Simulation summary

r²SCAN gives Hf2Zr2TiCrN6 (C2) (remark: not the ground state) a density of states within about 0.4 eV of the Fermi level of 0.326 states/eV per atom, a spin polarisation near the Fermi level of 9.12 %, a highest zone-centre vibration of the computed cell of 597.4 cm⁻¹, a largest spin moment on one atom of 2.385 μB and an energy of mixing from HfZrTiN3 and HfZrCrN3 in the Imm2 structure of 16.28 meV/atom.

rVV10 predicts that InAl₂Co₆Zr₃ (Immm) has a net moment of 0.25 μB/atom.

r²SCAN predicts that Mg4AuCu3 (P4/mmm) has a volume of 15.8 Å³/atom.

optB88-vdW predicts that BiZn₄CsAs₂ (P4/mmm) (P = 1 GPa) has a volume of 25.1 Å³/atom.

r2SCAN+rVV10 predicts that PtSn₂SSe₅ (P3m1) (P = 4 GPa) (remark: without LO-TO splitting) has a top optical phonon of 316 cm-1.

r²SCAN gives Sc3GeSe2 (Immm) (-1.5% uniaxial strain along [100]) a volume of 20.5 Å³/atom.

HSE12 gives SbInSe₂Te (Cm) (using the SbGaSe₂Te cell parameters) a computed band gap of 0.55 eV.

r²SCAN predicts that NaLi2AcP2 (P-3m1) (-3% biaxial strain in the (0001) plane) has a lowest optical phonon at the zone centre (negative if imaginary) of 105.6 cm⁻¹, a mean electronic relative permittivity of 8.640 and a long-wavelength refractive index (mean over directions) of 2.939.

r²SCAN gives RhSrKH₆ (F-43m) (biaxially strained by +3% in the (110) plane, cell otherwise fixed) an energy relative to the unstrained cell of 5.773 meV/atom and a mean in-plane stress, positive in tension of 2.241 GPa.

PBEsol gives PtCu3 (C2/m) (remark: without LO-TO splitting) a top optical phonon of 253 cm-1.

PBEsol gives Sn₅SiGe₂ (Cm) an energy of formation of 0.08 eV/atom.

RPA@r2SCAN predicts that alpha-magnesium dichloride (R-3m) has an energy of formation of -2.19 eV/atom. Experimentally, MgCl2 (R-3m) has a formation enthalpy of -641.7 kJ/mol, or -2.217 eV/atom (298 K, reviewed thermochemical data).